BaSrHfSnO6 (Pmmm) (-0.8% uniaxial strain along [010]) was studied in PET-OMAD-S (machine-learned potential), where its mean atomic volume equals 13.8 A^3/atom. Within PBE, NiAs-type TiS (remark: without LO-TO splitting) is found to have a top zone-centre optical mode of 343 cm-1. Within GW (G0W0 from PBE), MgGeN2 (P3m1) (at 12 GPa) is found to have a theoretical lowest direct band-gap energy E_dir of 1.905 eV. Experiment gives MgGeN2 (Pna21) a band gap of 4.28 eV (film, optical transmittance). K3Sb (#194) was studied in PET-OMAD-S+D3(BJ) (machine-learned potential), where its elastic tensor component C44 equals 5.24 GPa, its Poisson's ratio (Voigt–Reuss–Hill average) equals 0.261, its longitudinal acoustic velocity (polycrystalline average) equals 3.126 km/s, its S-wave velocity of the polycrystalline material equals 1.778 km/s and its ΘD (elastic) equals 174.5 K.